DFT results

formula	space group	system	functional	remark	result	measured
DyCd2(11-20) surface	#191	film 4.9 angstroms in thickness	r2SCAN	-	surface energy 0.91 J/m²	-
TaWV2S8	#187	S_V^{0}, 36-atom supercell, referenced to the pure elements	optPBE-vdW	doubtful: it includes the strain energy of another functional's geometry	formation energy 4.91 eV	-
AsP	#11	nanosheet, 4 ML	HSE06+D3(BJ)	-	calculated smallest direct gap 0.977 eV	bulk P0.5As0.5 (alloy, Cmce): band gap 0.26 eV (absorption edge from polarised infrared reflection)
Rh3GeBi2	Cmc21	(100) surface, 11.6 Å film	MS-PBEl	doubtful: it includes the strain energy of another functional's geometry	surface energy 0.78 J/m²	-
NaInSi2O6 pyroxene	-	-	vdW-DF2	-	calculated smallest direct gap 3.834 eV	-
wurtzite zinc selenide	-	Pd_Zn, on 1 of 18 sublattice sites	LMBJ	-	net spin moment of the cell 2 μB; largest spin moment on one atom 0.959 μB	-
Zn4Se2STe	#121	-	Stillinger-Weber (force field)	-	shear modulus (Hill average) 33.50 GPa; Young's modulus (Hill average) 87.62 GPa; elastic constant C11 109.3 GPa; elastic constant C12 55.89 GPa; elastic constant C13 60.21 GPa; elastic constant C33 113.5 GPa	-
ilmenite-type lithium niobate	#148	Si_O, on 1 of 24 sublattice sites	r2SCAN	-	substitution energy 7.58 eV	-
CaCu2O3	#59	Sr_Ca, on 1 of 8 sublattice sites	HSE06	doubtful: it relaxed to a cell whose proportions differ from the given one's by over 8%	density of states within about 0.4 eV of the Fermi level 0.128 states/eV per atom	-
Pt2Ag3	I4/mmm	(001) surface, 10.3 Å film	PBEsol	-	surface energy 1.25 J/m²	-
AgCuF3(001) surface	#62	film 11.0 angstroms in thickness	PBEsol	-	calculated band gap 0.00 eV	-
Zr2SeTe3	Pm	sheet, 2 layers	MS1	-	density of states within about 0.2 eV of the Fermi level 0.176 states/eV per atom	-
cementite-type Cr3C(001) surface	-	film 11.2 angstroms in thickness	r2SCAN+rVV10	-	density of states within about 0.2 eV of the Fermi level 0.721 states/eV per atom	-
NbW2(10-10) surface	#164	film 7.8 angstroms in thickness	r2SCAN	-	mean distance to the nearest neighbour 2.603 Å; distance between the film's outermost nuclei 6.151 Å; shortest distance between two atoms 2.555 Å	-
L12 Ni3Sn	#221	Ag_Sn, on 1 of 8 sublattice sites	HSE06	-	substitution energy 2.76 eV	-
Bi3TeSe3	P21/m	(010) surface, 8.1 Å film	HSE06	-	calculated smallest direct gap 1.107 eV	-
WCo2Ni	#119	-	r2SCAN	-	volume 11.7 Å³ per atom	-
Y2NiGe6(010) surface	#38	film 7.9 angstroms in thickness	PBEsol	doubtful	density of states within about 0.2 eV of the Fermi level 0.405 states/eV per atom	-
TaNb3S8	Imm2	-	rev-vdW-DF2	-	volume 18.9 Å³ per atom	-
stannite-type copper zinc germanium selenide	-	-	r2SCAN	-	lattice constant a 5.584 Å; lattice constant c 11.18 Å	a = 5.61 Å (reported as stannite, Cu/Zn disorder likely, X-ray diffraction)
Be4CdTe5	#119	-	PBEsol	-	elastic constant C13 40.74 GPa; elastic constant C33 91.73 GPa; elastic constant C44 37.62 GPa; Poisson's ratio (Hill average) 0.263; longitudinal speed of sound in a polycrystal 4.255 km/s; transverse speed of sound in a polycrystal 2.415 km/s	-
U3H2O10	#2	-	PBEsol	-	lattice constant a 5.452 Å; lattice constant b 5.876 Å; lattice constant c 7.396 Å	-
InGaAl4P6	#1	-	WC	doubtful: it includes the strain energy of another functional's geometry	formation energy -0.50 eV per atom	-
Mo2Ru4CuAl	R-3m	-	HSE06	-	calculated band gap 0.00 eV	-
SrHOCl	P63mc	(11-20) surface, 6.2 Å film	AM05	-	electron affinity 0.75 eV	-
Zr3Se2	#69	-	PBEsol	-	volume 20.8 Å³ per atom	-
LiGaSi2O6	#15	Bi_Si, on 1 of 8 sublattice sites	HSE06	-	lattice constant a 10.12 Å; lattice constant b 8.976 Å; lattice constant c 5.354 Å; mean distance from the doped site to its 4 nearest neighbours 2.087 Å; change in volume per atom 9.653 %	-
BaCa3Pd	I4mm	neutral Ca vacancy (5-fold site), 25-atom cell, from the pure elements	r2SCAN	-	formation energy 0.95 eV	-
Ti4TaRu(110) surface	#12	film 11.6 angstroms in thickness	HSE06	-	density of states within about 0.2 eV of the Fermi level 0.666 states/eV per atom	-
CdZn3STe3	#6	I_Te (site 3 of 6), on 1 of 12 sublattice sites	mBJ	-	calculated widest gap near the Fermi level 1.953 eV; calculated gap between filled and empty levels 0.000 eV	-
KAgF6(11-20) surface	#166	film 3.8 angstroms in thickness	GW (G0W0@r2SCAN)	-	calculated band gap 6.92 eV	-
ZrV2Ga4	I4/mmm	-	r2SCAN-L	-	density of states within about 0.4 eV of the Fermi level 0.488 states/eV per atom	-